Calculated properties

When huanzalaite (MgO$_{4}$W) (uniaxially strained by -0.5% along [010]) is calculated with hybrid DFT (HSE06), the largest W–ligand distance in the first coordination shell is 2.122 Å and the strain averaged over the two transverse directions is 0.144 %.
We ran DFT (PBEsol) on M-Nb$_{2}$O$_{5}$ (uniaxially strained by +2% along [110]) and found that its mean atomic volume is 14.3 A^3/atom. Measurements on unstrained Nb2O5 (I4/mmm) find a volume of 14.29 Å³/atom (diffraction).
We ran rMS-RPBEl on Ga (Pm-3n) (remark: doubtful: differences from other cells or methods may come from unequal k-meshes, smearings or other settings) and found that its density of states within about 0.2 eV of the Fermi energy is 0.370 states/eV per atom.
We ran hybrid DFT (HSE06) on triclinic Ag$_{2}$AlInSSe$_{3}$ (P1) and found that its heat of formation is -0.68 eV per atom.
We ran PET-OMat-S (machine-learned potential) on orthorhombic niobium phosphide (Nb$_{5}$P) (Cmmm) and found that its mean atomic volume is 17.2 A^3/atom.
When tetragonal PSiTi (P4/nmm) (uniaxially strained by +1% along [110]) is calculated with DFT (PBEsol), the mean atomic volume is 14.5 A^3/atom.
We ran DSH on InGaZnO4 (R3m) (-3% biaxial strain in the (11-20) plane) and found that its calculated smallest direct gap is 4.266 eV. In the lab, unstrained InGaZnO4 (R-3m) shows a band gap of 3.5 eV (single crystal).
We ran DFT (PBEsol) on trigonal titanium cobalt arsenide (TiCo$_{2}$As$_{2}$) (P$\bar{3}$m1) (uniaxially strained by +1.5% along [1$\bar{1}$00]) and found that its mean atomic volume is 14.3 A^3/atom.
We ran GAM on triclinic C$_{8}$H$_{7}$BrO$_{2}$ (P$\bar{1}$) (external pressure of 4 GPa) (remark: doubtful) and found that its hole effective mass m$_{h}$* harmonically averaged over directions is 2.271 m₀.
When trigonal neodymium aluminum silicide (NdAlSi$_{2}$) (P$\bar{3}$m1) is calculated with DFT (r2SCAN), the net spin moment is 0.83 μB per atom.
When triclinic vanadium silver oxide (V$_{2}$AgO$_{6}$) (P$\bar{1}$) (external pressure of 8 GPa) is calculated with DFT (r2SCAN), the maximum atom-resolved spin moment is 0.080 μ_B.
We ran hybrid DFT (HSE06) on Pb2TiO4 (I4/mmm) (at 12 GPa) and found that its calculated smallest direct gap is 2.603 eV.